Calculated properties

brookite TiO2, +1.6% uniaxial strain along [001] by r2SCAN meta-GGA => cell length a 5.113 Å, lattice parameter b 9.135 Å, c-axis lattice parameter 5.541 Å, theoretical density 4.099 g cm⁻³, nearest-neighbor distance averaged over all atoms 1.877 Å, minimum first-shell coordination distance d_min of O 1.857 Å [lab value: TiO2 (oP24, Pbca): a = 9.19 Å (on the paper's own axes); unstrained TiO2 (brookite, Pbca): density 4.13 g/cm³ (specific gravity)]
CuC2NH2Br (space group No. 2), +2.4% biaxial strain in the (010) plane by r2SCAN+D4 => volume 14 Å^3/atom [lab value: unstrained CuC2NH2Br (P-1): volume 13.89 Å³/atom (120 K, diffraction)]
Ba2CdWO6 (space group No. 87) by MS-PBEl => volume 15 Å^3/atom
Cd2Be2S3Se (space group No. 38) by optB86b-vdW => volume 20 Å^3/atom
Cd3Te2Se (space group No. 36) by PET-MAD-S 1.6 (machine-learned potential) => Tr(κL)/3 at 300 K 3.169 W/mK, mean κ_lat of the monoisotopic crystal at T = 300 K 3.195 W/mK
SrPbTe2 (space group No. 166) by MACE-MPA-0 (machine-learned potential) => volume 37 Å^3/atom
In3AlAs2Sb2 (space group No. 42) by r2SCAN meta-GGA => calculated electronic band gap 0.3 eV
In2Ga2N3As (space group No. 25) by GGA-PBEsol => compression modulus 120 GPa
InFeF6 (space group No. 2), -1% uniaxial strain along [11-20] by r2SCAN+rVV10 => magnetization M 0.0 μB/atom
Ti3S2Se4 (space group No. 156) by rVV10 => compression modulus 39 GPa
W3Mn (space group No. 225) by r2SCAN+SOC => density of states within about 0.2 eV of the Fermi energy 0.671 states/eV per atom, highest spin magnetic moment among all atomic sites 2.775 μB, largest absolute orbital contribution to an atom's magnetic moment 0.078 μB
Al3B2As5 (space group Imm2), on the lattice of Al3B2P5 by HSE06 hybrid DFT => calculated smallest valence-to-conduction band gap at the same k-point 0.780 eV